Calculated properties

Compound & Symmetry & Case & Functional & Calculated smallest direct gap [eV] & experiment \\
\hline
Ge$_{3}$Si & P$\bar{6}$m2 & +1% axial strain in the [0001] direction & PBE0 & 1.514 & - \\
Al$_{2}$AsSb & R3m & - & GLLB-SC & 1.159 & - \\
Al3PAs2 & P3m1 & - & HSE06 & 2.990 & - \\
AgP$_{2}$BiSe$_{6}$ & - & freestanding sheet & HSE06+D3(BJ) & 2.472 & - \\
GeSn$_{5}$N$_{8}$ & I$\bar{4}$ & - & HSE06 & 1.266 & - \\
C & Fd-3m & - & HSE06 & 6.932 & smallest direct gap 7.3 eV (ultraviolet reflectance with Kramers-Kronig analysis) \\
chalcopyrite cadmium germanium phosphide & I$\bar{4}$2d & -1.5% axial strain in the [100] direction & HSE06@PBE & 1.603 & CdGeP2 (chalcopyrite, I-42d): band gap 1.72 eV (300 K, direct, undoped) \\
germanium dioxide (GeO$_{2}$) & C222$_{1}$ & - & HSE06 & 5.001 & GeO2 (rutile, P42/mnm): band gap 4.68 eV (10 K, optical absorption) \\
indium monotelluride (InTe) & P6$_{3}$/mmc & - & HSE06 & 0.915 & InTe (P63/mmc): band gap 2.1 eV (film, 1 layer, scanning tunnelling spectroscopy) \\
Cd$_{2}$ZnSe$_{3}$ & I$\bar{4}$m2 & under biaxial strain of +3% in the (001) plane & GLLB-SC & 1.471 & unstrained Cd2ZnSe3 (alloy, P63mc): band gap 1.99 eV (295 K, photoluminescence) \\
HZO (HfZrO$_{4}$) & P$\bar{4}$m2 & -0.8% axial strain in the [110] direction & HSE06@PBE & 6.334 & - \\
HfPtS$_{4}$ & P2/m & - & LDA & 0.786 & - \\
cubic cesium lead fluoride & - & - & PW91 & 2.922 & - \\
zinc-blende gallium nitride & F$\bar{4}$3m & - & B3LYP & 2.993 & band gap 3.3 eV (zincblende, 0 K) \\
antifluorite sodium oxide & - & -2.4% axial strain in the [111] direction & GW (G0W0@PBE) & 3.491 & - \\
In$_{2}$GaAlO$_{6}$ & Cm & uniaxially strained by -3% along [010], zero transverse strain & HSE06@PBE & 3.280 & - \\
zinc telluride (ZnTe) & - & - & GW (G0W0@PBE) & 2.314 & band gap 2.26 eV (bulk) \\
GeSiO$_{4}$ & Imm2 & 7.5 GPa & PBE & 4.084 & - \\
In$_{3}$GaO$_{6}$ & R3 & - & r2SCAN & 2.306 & - \\
TiZrS$_{4}$ & P3m1 & - & HSE06 & 1.179 & - \\
Rb2BrI & P4/mmm & on the lattice of Cs2BrI & r2SCAN & 4.273 & - \\
NaLiSb2Se4 & Pmm2 & - & PBE & 0.338 & - \\
Ag$_{2}$CaO$_{2}$ & C2/c & - & PBE & 1.371 & - \\
In$_{4}$GaAlP$_{6}$ & Pm & -1.5% axial strain in the [100] direction & HSE06@PBE & 1.544 & - \\